Simulation summary

| crystal | symmetry | case | method | remark | result | measured |
|---|---|---|---|---|---|---|
| CaO | F-43m | - | r2SCAN | - | isotropic average of the lattice thermal conductivity tensor at 300 K 47.80 W/m-K; orientation-averaged phonon thermal conductivity at 300 K for isotopically pure material 49.27 W/m-K | CaO (Fm-3m): thermal conductivity 27 W/(m K) (300 K) |
| Al6P5As | C222 | at 2 GPa | PET-OMAD-S (machine-learned potential) | - | isotropic average of the lattice thermal conductivity tensor at 300 K 37.97 W/m-K; orientation-averaged phonon thermal conductivity at 300 K for isotopically pure material 37.97 W/m-K | - |
| digallium tritelluride | Imm2 | - | r2SCAN | doubtful: two programs disagree under PBEsol | isotropic average of the lattice thermal conductivity tensor at 300 K 4.350 W/m-K; orientation-averaged phonon thermal conductivity at 300 K for isotopically pure material 4.451 W/m-K | Ga2Te3 (sphalerite, F-43m): thermal conductivity 1.4 W/(m K) (approximate) |
| Hg2Zn4Se3Te3 | P3m1 | - | PBEsol | doubtful | isotropic average of the lattice thermal conductivity tensor at 300 K 1.378 W/m-K; phonon thermal conductivity perpendicular to the c-axis at 300 K 1.742 W/m-K; phonon thermal conductivity along the c-axis at 300 K 0.651 W/m-K; orientation-averaged phonon thermal conductivity at 300 K for isotopically pure material 1.397 W/m-K | - |